Computed values

Task: estimate the GGA-PBE result for TaNb2N3 in C2/m (at 2.5 GPa).
Answer: volume per atom 10.7 Å³/atom

Q: What does GGA-PBEsol give for orthorhombic Si5C3Ge2 in Imm2, orthorhombic (+3% isotropic strain within the (001) plane)?
A: The volume per atom is 14.3 Å³/atom.

Task: estimate the PET-OMat-S+D3(BJ) (machine-learned potential) result for hexagonal WMoS2Te2 in P-6m2, hexagonal (+3% isotropic strain within the (0001) plane).
Answer: volume per atom 21.4 Å³/atom

Task: estimate the GFN1-xTB (tight binding) result for monoclinic Ga3PAs2 in Cm, monoclinic (ordered Imm2 structure).
Answer: volume per atom 23.5 Å³/atom

Q: What does PET-OMat-S (machine-learned potential) give for O3-NaCoO2 in R-3m?
A: The volume per atom is 9.6 Å³/atom.

Q: What does GGA-PBEsol give for hexagonal Laves phase TaCr2 (under 20 GPa)?
A: The volume per atom is 12.6 Å³/atom.
Measurements on TaCr2 (P63/mmc) at ambient pressure find a volume of 14.11 Å³/atom (diffraction).

Task: estimate the SevenNet-l3i5 (machine-learned potential) result for tetragonal MgGeO3 in I4/mcm, tetragonal.
Answer: volume per atom 9.9 Å³/atom
Measurements on MgGeO3 (C2/c) find a volume of 10.88 Å³/atom (293 K, diffraction).

Q: What does GGA-PBE give for rhombohedral RuCo2PtSi8 in R3m, rhombohedral?
A: The volume per atom is 14.2 Å³/atom.

Q: What does PET-MAD-S 1.6 (machine-learned potential) give for monoclinic Sn5Si3 in Cm, monoclinic?
A: The volume per atom is 29.3 Å³/atom.

Q: What does rigid-ion Morse (force field) give for monoclinic SnSiO4 in P21, monoclinic (+1.6% isotropic strain within the (100) plane)?
A: The volume per atom is 19.4 Å³/atom.

Task: estimate the MACE-MPA-0 (machine-learned potential) result for orthorhombic MnRu3Pt2Pd2 in Pmmm, orthorhombic (remark: not the ground state).
Answer: volume per atom 14.5 Å³/atom

Task: estimate the PET-MAD-S 1.6 (machine-learned potential) result for tetragonal TiRuIrAl in P4mm, tetragonal (uniaxial strain ε = +1.5% along [001]).
Answer: volume per atom 14.2 Å³/atom

Task: estimate the vdW-DF-cx result for C15 HfNi2 in Fd-3m, cubic.
Answer: volume per atom 13.4 Å³/atom
Experiment gives it a volume of 13.72 Å³/atom (diffraction).

Task: estimate the GGA-PBE result for GaAlO3 in R3m (+1.6% biaxial strain in the (11-20) plane).
Answer: volume per atom 10.1 Å³/atom

Q: What does GGA-PBE give for tetragonal CrNi3Tl2Se4 in P-4m2, tetragonal (uniaxial strain ε = +1% along [001])?
A: The volume per atom is 21.7 Å³/atom.

Task: estimate the PET-MAD-S 1.6 (machine-learned potential) result for hexagonal Hf2S in P63/mmc, hexagonal.
Answer: volume per atom 19.4 Å³/atom

Task: estimate the non-SCC DFTB (tight binding) result for hexagonal SiC in P-6m2, hexagonal.
Answer: volume per atom 11.6 Å³/atom
In the lab, SiC (R3m) shows a volume of 10.33 Å³/atom (diffraction).

Q: What does r²SCAN give for orthorhombic LuYAl2O6 in Pmma, orthorhombic (Pmma-type order, 33% pairs of dissimilar atoms)?
A: The volume per atom is 10.0 Å³/atom.

Q: What does revPBE give for wurtzite InSb in P63mc, hexagonal?
A: The volume per atom is 37.2 Å³/atom.
In experiments on InSb (F-43m), the volume is 33.98 Å³/atom (diffraction).

Q: What does GGA-PBE give for CdZn5S6 in Cm (+2.4% biaxial strain in the (100) plane)?
A: The volume per atom is 21.7 Å³/atom.

Task: estimate the GGA-PBEsol result for tetragonal Sr2NbTiO6 in P4/mmm, tetragonal (-0.5% isotropic strain within the (001) plane).
Answer: volume per atom 12.3 Å³/atom

Q: What does GGA-PBE give for rhombohedral InAlN2 in R3m, rhombohedral?
A: The volume per atom is 13.2 Å³/atom.

Q: What does GGA-PBE give for Ti4Mo2CN in P-3m1 (at 4 GPa)?
A: The volume per atom is 13.1 Å³/atom.

Q: What does r2SCAN+rVV10 give for GaB5N3P3 in P3m1 (at 4.5 GPa)?
A: The volume per atom is 9.5 Å³/atom.

Q: What does vdW-DF2 give for rock-salt YN in Fm-3m, cubic?
A: The volume per atom is 15.6 Å³/atom.
As measured, it has a volume of 14.65 Å³/atom (diffraction).

Q: What does DFT-LDA give for Pt2GeSi in Pmc21 (+0.75% uniaxial strain along [010])?
A: The volume per atom is 15.2 Å³/atom.

Task: estimate the GGA-PBEsol result for orthorhombic Cu2FeSiTe4 in Fmm2, orthorhombic (-1.6% isotropic strain within the (001) plane).
Answer: volume per atom 25.0 Å³/atom

Task: estimate the PET-OMAD-S+D3(BJ) (machine-learned potential) result for monoclinic Sc3In2Al3N8 in Cm, monoclinic (Cm-type order, 50% pairs of dissimilar atoms).
Answer: volume per atom 10.3 Å³/atom

Task: estimate the GFN1-xTB (tight binding) result for tetragonal ZrTi3O8 in P-4m2, tetragonal (uniaxial strain ε = -0.75% along [110]).
Answer: volume per atom 10.9 Å³/atom

Task: estimate the GGA-PBE result for trigonal TiTaAl2 in P3m1, trigonal (+2.4% isotropic strain within the (0001) plane).
Answer: volume per atom 17.8 Å³/atom

Q: What does SevenNet-l3i5 (machine-learned potential) give for orthorhombic Sr2ZrTiO6 in Pmm2, orthorhombic?
A: The volume per atom is 13.8 Å³/atom.

Q: What does revPBE+D3(BJ) give for trigonal ZnSnN2 in P3m1, trigonal?
A: The volume per atom is 13.8 Å³/atom.